Computed values

Crystal, Symmetry, System, experiment, Functional, Result
C6H7NO3, P21/m, at 3 GPa, -, r²SCAN+rVV10, electron effective mass m* 2.53 mₑ
Bi-IV, -, uniaxial strain ∥ [001]: +3%, unstrained Bi (R-3m): volume = 35.38 Å³/atom (diffraction), HSE06, V/N 31.6 Å^3/atom
orthorhombic In5Zn, "Pmma, orthorhombic", -, -, HSE06, average DOS within approximately ±0.4 eV of the Fermi level 0.381 states/eV per atom
chalcopyrite CuBS2, -, "biaxial ε_∥ = -0.8%, (100) plane", -, PET-OMAD-S (machine-learned potential), V/N 13.6 Å^3/atom
hexagonal NaCaLuH6, "P-6, hexagonal", "+1.6% biaxial strain parallel to (11-20), zero out-of-plane strain", -, r²SCAN+rVV10, electron effective mass m* 1.05 mₑ
tetragonal GdCo2Ge2, "I4/mmm, tetragonal", -, -, PBEsol, V/N 15.4 Å^3/atom
SrAu2Se2, C2/c, -, -, PBEsol, compression modulus 43 GPa
orthorhombic Ir3SiO8, "Immm, orthorhombic", -, -, r2SCAN, V/N 9.9 Å^3/atom